Computed values

GGA-PBE run on In2O3 [#60], under biaxial strain of +1.5% in the (001) plane, other dimensions fixed finished: me* = 0.11 m0; vs experiment: unstrained In2O3 (Ia-3): electron mass = 0.3 m_e (density-of-states)
r2SCAN+rVV10 run on Sn2S2SeTe [#156] finished: mean atomic volume = 25.3 A^3/atom
HSE06+D3(BJ) run on Ag3VO4 [I-42m] finished: calculated smallest valence-to-conduction band gap at the same k-point = 2.355 eV
GGA-PBEsol run on WCr3Al2C2 [#156] finished: mean atomic volume = 11.5 A^3/atom
GGA-PBEsol run on La2CoO4 [#139], (001)-plane biaxial strain: +2% finished: net magnetization = 0.24 Bohr magnetons per atom
SevenNet-l3i5 (machine-learned potential) run on Ir5Co3Al8 [#47] finished: lowest optical phonon frequency at Γ (imaginary shown as negative) = 68.35 1/cm
GGA-PBE run on BaMg2Bi2 [P-3m1] finished: incompressibility = 32 GPa
GGA-PBEsol run on GeSi2O6 [#21], +2% strain applied along the [001] axis finished: calculated smallest valence-to-conduction band gap at the same k-point = 4.567 eV
SevenNet-0 (machine-learned potential) run on ZrCoAs [F-43m] finished: mean atomic volume = 16.9 A^3/atom
LDA run on PbMgS2 [#156] finished: hole effective mass (harmonic mean over directions) = 0.612 m0
r2SCAN+D4 run on Ga2NP [#187] finished: formation energy per atom = 0.31 eV/atom
PW91 run on NaBiTe2 [#156] finished: hole effective mass (harmonic mean over directions) = 0.354 m0
GGA-PBEsol run on CdBiS2Cl [#62], under biaxial strain of -3% in the (100) plane, other dimensions fixed finished: hole effective mass (harmonic mean over directions) = 3.590 m0, energy relative to the unstrained structure = 16.77 meV/atom, avg. in-plane stress (+ = tension) = -3.976 GPa
AM05 run on H4MgO2Cl2 [#12] finished: mean atomic volume = 13.4 A^3/atom; vs experiment: volume = 12.65 Å³/atom (298 K, diffraction)
vdW-DF-cx run on Sr2TiNbO6 [#123] finished: mean density of states in a window of roughly ±0.2 eV centred on EF = 0.209 states/eV per atom
PET-MAD-S 1.6 (machine-learned potential) run on TiHfCN [#123], (001)-plane biaxial strain: +2% (remark: without LO-TO splitting) finished: highest phonon wavenumber at q = 0 (without LO–TO splitting) = 647 1/cm
GGA-PBEsol run on RuCoPtIr [#99], constrained to the RuCoPtNi lattice (remark: doubtful) finished: net magnetization = 0.32 Bohr magnetons per atom
LDA run on ZnSiO3 [#155], +2.4% strain applied along the [0001] axis finished: calculated smallest valence-to-conduction band gap at the same k-point = 3.673 eV
LDA run on GeSi4C [#44], +2% strain applied along the [001] axis finished: mean density of states in a window of roughly ±0.2 eV centred on EF = 0.069 states/eV per atom, energy relative to the unstrained structure = 3.189 meV/atom, uniaxial stress (tension positive) = 3.084 GPa
GGA-PBEsol run on LaNbO4 [P-4m2] finished: formation energy per atom = -2.88 eV/atom
PET-MAD-S 1.6 (machine-learned potential) run on Ag2CuSn [Pmn21], -0.5% biaxial strain in the (001) plane finished: mean atomic volume = 17.2 A^3/atom
GGA-PBE run on Pb3SiO [#221] finished: lowest optical phonon frequency at Γ (imaginary shown as negative) = -91.23 1/cm
optB88-vdW run on CrTiCN [#160], under biaxial strain of -3% in the (0001) plane, other dimensions fixed finished: mean density of states in a window of roughly ±0.2 eV centred on EF = 0.678 states/eV per atom, mean Fermi speed = 2.209 10⁵ m/s, spin polarisation in the vicinity of the Fermi level = 42.38 %
LDA run on SnWO5 [#107] finished: mean atomic volume = 17.9 A^3/atom
revPBE run on Pb3CdS4 [#47], (001)-plane biaxial strain: +1% finished: energy relative to the unstrained structure = 1.395 meV/atom, avg. in-plane stress (+ = tension) = 0.913 GPa
GGA-PBE run on LiBi [#123] finished: incompressibility = 36 GPa
WC run on Sn3Ge2SiN8 [#6], (001)-plane biaxial strain: -2% finished: calculated smallest valence-to-conduction band gap at the same k-point = 1.120 eV
GGA-PBE run on SrPbRu2O6 [#121], (001)-plane biaxial strain: -0.5% finished: mean density of states in a window of roughly ±0.2 eV centred on EF = 0.474 states/eV per atom, spin polarisation in the vicinity of the Fermi level = -34.46 %, largest atomic spin magnetic moment = 0.973 Bohr magnetons, energy relative to the unstrained structure = 0.504 meV/atom, avg. in-plane stress (+ = tension) = -1.271 GPa
PET-OMat-S (machine-learned potential) run on ZrTi3NbN5 [#107] finished: lowest optical phonon frequency at Γ (imaginary shown as negative) = 107.2 1/cm
LDA run on TaMoS4 [#187], (0001)-plane biaxial strain: +3% finished: mean density of states in a window of roughly ±0.2 eV centred on EF = 0.416 states/eV per atom
GGA-PBE run on Pd3In3Sn2 [#160] finished: unit-cell edge length a = 4.541 Å, lattice parameter c = 30.57 Å, theoretical density = 8.225 g/cm3, average nearest-neighbor distance = 2.819 Å, shortest In–neighbor distance in the first coordination shell = 2.755 Å, maximum first-shell In–neighbour separation r_max = 3.758 Å
LDA run on YCd3 [#225], under 1 GPa pressure finished: mean density of states in a window of roughly ±0.2 eV centred on EF = 0.305 states/eV per atom, mean Fermi speed = 8.593 10⁵ m/s